Simulation summary

the nickel gallium arsenide Ni7GaAs2 (space group I4/mmm) was studied in PET-OMat-S (machine-learned potential), where its lowest zone-centre optic mode frequency (negative when imaginary) equals 97.94 cm^-1. Within HSE06 hybrid DFT, a thin (0001)-oriented layer of Sc3Rh2 intermetallic (about 11 Å thick, with Hf for the outermost Sc) is found to have a calculated Eg of 0.00 eV. A substitutional Fe impurity at the Ge site (FeGe) in α-germanium selenide (space group Pnma) (1 in 16) was studied in DFT-LDA, where its calculated HOMO-LUMO gap equals 0.000 eV. Within HSE06 hybrid DFT, the scandium manganese sulfide Sc3MnS6 (space group R3) is found to have a DOS within ~0.4 eV of EF of 0.239 states/eV per atom, a spin polarisation of the electronic states near the Fermi level of 99.19 % and a maximum site-projected spin moment of 4.150 μB. When bulk Cd2P3I (Cc) is measured, the band gap is 1.83 eV. Within HSEsol, the (010) surface of Cd2P3I (space group C2/c) (4.6 Å film) is found to have a calculated direct band gap of 0.983 eV. Neutral Y on the In site (YIn) (site 2 of 2) in cesium yttrium indium chloride CsYIn2Cl6 (space group R3) (30-atom cell, from the pure elements) was studied in r2SCAN meta-GGA, where its energy of formation equals -0.31 eV. Within DFT (PBEsol), a (001)-oriented surface of rubidium pentafluoroantimonate (Rb2SbF5) (space group Cmcm) (6.8 Å film) is found to have an E_vac − E_CBM of 1.44 eV. AuAgIn4 intermetallic (space group P4/mmm) was studied in HSE06 hybrid DFT, where its calculated Eg equals 0.00 eV. LiTaIrAl (space group F-43m) was studied in DFT-LDA, where its calculated largest spacing between adjacent energy levels near the Fermi level equals 0.368 eV and its calculated HOMO-LUMO gap equals 0.368 eV. the titanium gallium nitride Ti2GaN (space group R3m) was studied in r2SCAN meta-GGA, where its E_f equals -1.30 eV atom⁻¹. ordered W2.5Mo0.5Al (space group P-4m2) was studied in r2SCAN meta-GGA, where its V/N equals 15.3 Å3/atom. Within PBEsol+D3(BJ), the Ga2SSi(110) surface (space group I-42d) (9.8 Å film) (remark: doubtful: it includes the strain energy of another functional's geometry) is found to have a specific surface energy of 0.94 J/m^2. Neutral C at an interstitial site (C_i) in zirconium vanadium molybdenum nitride ZrV3Mo2N6 (space group P3m1) (48-atom cell) was studied in r2SCAN meta-GGA, where its DOS within ~0.4 eV of EF equals 0.476 states/eV per atom. Within revTPSS, S6Sn2Te (space group P-31m) (remark: doubtful: it includes the strain energy of another functional's geometry) is found to have an E_f of -0.29 eV atom⁻¹. The (110) surface of Au4Sn2Bi3 (space group C2/m) (7.9 Å film) was studied in DFT (PBEsol), where its WF equals 4.31 eV. Within HSE06 hybrid DFT, Fe2Co2Al7 intermetallic (space group C2/m) is found to have a DOS within ~0.4 eV of EF of 0.160 states/eV per atom, a spin polarisation of the electronic states near the Fermi level of 12.96 % and a maximum site-projected spin moment of 2.376 μB.